Calculated properties

Formula; Theory; Cell volume per atom [Å³/atom]; expt.
A-site-ordered perovskite BiCu3Mn4O12; r²SCAN; 9.6; -
cubic perovskite SrTiO3; r²SCAN+U; 12.0; volume = 11.85 Å³/atom (diffraction)